First-principles data

FePtNi14 (space group Amm2), -1.5% biaxial strain in the (100) plane | MACE-MPA-0 (machine-learned potential) | strain energy per atom: 7.487 meV/atom | mean biaxial stress (tension positive): -7.341 GPa
paraelectric LiNbO3 (space group R-3c) | HSE | cell volume per atom: 10.5 Å³ per atom [experiment: volume 10.29 Å³/atom (diffraction)]